In experiments on HfTiO4 (orthorhombic alpha-PbO2 type, disordered, Pbcn), the formation enthalpy is -2034 kJ/mol (powder, 298 K, oxide-melt solution calorimetry with tabulated oxide enthalpies). Calculations on HfTiO4 (hafnium titanate) (Pmmn) with LDA (remark: doubtful: it includes the strain energy of another functional's geometry) yield a ΔHf of -3.59 eV atom⁻¹.
With GLLB-SC, we obtain for BaPbSn2O6 (P4/mmm) (+1% uniaxial strain parallel to [001]) (remark: doubtful) a hole conductivity effective mass (directional harmonic mean) of 1.598 m0.
With MACE-MPA-0+D3(BJ) (machine-learned potential), we obtain for MgZrO3 (magnesium zirconate) (P4mm) a V/N of 14.6 A^3/atom.
Calculations on Na2ScTe2F (Cmmm) with PBE yield a ΔHf of -1.53 eV atom⁻¹.
Calculations on TaNbC (P3m1) (+0.75% biaxial strain in the (0001) plane) with PBEsol yield a lattice strain Δd/d0 of the (0001) planes of -0.418 %.
With revPBE, we obtain for NbRu2Al (P4/mmm) a ΔHf of -0.60 eV atom⁻¹.
With PBE, we obtain for ScGeSbTe4 (F222) a lattice parameter a of 8.520 Å, a cell length b of 8.526 Å, a unit-cell edge length c of 11.95 Å, a crystal density of 5.737 g/cc and an avg. NN distance rNN of 2.967 Å.
With PET-OMat-S (machine-learned potential), we obtain for InGaP2 (P3m1) a lowest optical phonon frequency at Γ (imaginary shown as negative) of 59.67 1/cm.
With LDA (VWN), we obtain for Ti3C2Si MAX phase a density of states within about 0.4 eV of the Fermi energy of 0.313 states/eV per atom.
Calculations on InAlNSb (R3m) with PBE yield a lattice parameter a of 3.938 Å, a unit-cell edge length c of 19.90 Å, a crystal density of 5.174 g/cc, an avg. NN distance rNN of 2.175 Å, a shortest N–X distance (X in the first shell) of 1.866 Å and a longest center-to-vertex distance in the N coordination polyhedron of 1.866 Å.
With PBE, we obtain for NbSF2 (P4/mmm) a V/N of 20.1 A^3/atom.
Calculations on Sn5C4Ge (P3m1) with rVV10 yield a V/N of 19.1 A^3/atom.
Calculations on CdZn4SSe4 (R3m) with revPBE+D3(BJ) (remark: doubtful: it includes the strain energy of another functional's geometry) yield a ΔHf of -0.61 eV atom⁻¹.
With r2SCAN+rVV10, we obtain for Co3NiSi4 (R3) a ΔHf of -0.50 eV atom⁻¹.
With LAK, we obtain for Sn5Si3 (P3m1) (+1.5% equibiaxial strain in (0001), other strain components zero) a density of states within about 0.2 eV of the Fermi energy of 0.097 states/eV per atom.
With MACE-MPA-0 (machine-learned potential), we obtain for PbSrNb2O6 (P4/mmm) a lowest optical phonon frequency at Γ (imaginary shown as negative) of 24.33 1/cm.
With r2SCAN, we obtain for Rb3VO3F2 (Fmm2) a net spin moment of 0.00 μ_B/atom.
Calculations on NiInSi (I4mm) with revPBE yield a density of states within about 0.2 eV of the Fermi energy of 0.533 states/eV per atom and a Fermi velocity averaged over the Fermi surface of 7.734 10⁵ m/s.
With PBE, we obtain for InNaS (P4/mmm) a lowest optical phonon frequency at Γ (imaginary shown as negative) of -42.40 1/cm.
Calculations on HfZrSi2O8 (P2) with r2SCAN yield a calculated minimum vertical band gap of 4.571 eV.
With PBE, we obtain for Sr2TiNbO6 (P4/mmm) (in the unit cell of Sr2ZrNbO6) a density of states within about 0.2 eV of the Fermi energy of 0.254 states/eV per atom.
With PBEsol, we obtain for RuNi2Cu2 (C2/m) ((100) biaxial strain, ε = -1.5%) a net spin moment of 0.37 μ_B/atom.
With revPBE, we obtain for WMo (R-3m) (at p = 6 GPa) a calculated band gap Eg of 0.00 eV.
With PBEsol, we obtain for Ni4Ag5Sn3 (P3m1) (at p = 1.5 GPa) a lattice parameter a of 4.409 Å, a unit-cell edge length c of 10.99 Å, a crystal density of 10.14 g/cc, an avg. NN distance rNN of 2.611 Å, a shortest Ag–X distance (X in the first shell) of 2.589 Å and a longest center-to-vertex distance in the Ag coordination polyhedron of 3.453 Å.
Measurements on Te (hexagonal-rhombohedral, P3121) find a density of 6.24 g/cm³ (293 K). Calculations on Te (Pm-3m) with PBEsol yield a lattice parameter a of 3.144 Å, a crystal density of 6.818 g/cc, an avg. NN distance rNN of 3.144 Å, a shortest Te–X distance (X in the first shell) of 3.144 Å and a longest center-to-vertex distance in the Te coordination polyhedron of 3.144 Å.
Experimentally, SrHfO3 (cubic perovskite, Pm-3m) has a band gap of 6.1 eV. With GW (G₀W₀@PBE), we obtain for SrHfO3 (strontium hafnate) (Amm2) a calculated band gap Eg of 5.39 eV.
With PET-OMAD-S (machine-learned potential), we obtain for PbGeSi14 (P-42m) a compression modulus of 80 GPa.
With PBEsol, we obtain for CdHgZn3Te5 (Cm) a V/N of 30.4 A^3/atom.
Measurements on HfO2 (amorphous) find a band gap of 5.7 eV (electron energy loss spectroscopy). Calculations on cubic HfO2 (Fm-3m) with GW (G₀W₀@PBE) yield a calculated band gap Eg of 5.26 eV.
In the lab, HfSe2 (P-3m1) shows a smallest direct gap of 2.02 eV (1T, reflectivity). Calculations on CdI2-type hafnium diselenide with B3PW91 yield a calculated minimum vertical band gap of 2.570 eV.
Calculations on Ba3Al3SiGe2 (R32) ((0001) biaxial strain, ε = +1.5%) with PBE yield a lattice parameter a of 7.681 Å, a unit-cell edge length c of 15.40 Å, a crystal density of 4.219 g/cc, an avg. NN distance rNN of 2.900 Å, a shortest Si–X distance (X in the first shell) of 2.526 Å and a longest center-to-vertex distance in the Si coordination polyhedron of 2.526 Å.
With PBE+U, we obtain for Sr2Y2Ni4O11 (Cmmm) a lattice parameter a of 7.767 Å, a cell length b of 15.14 Å and a unit-cell edge length c of 3.771 Å.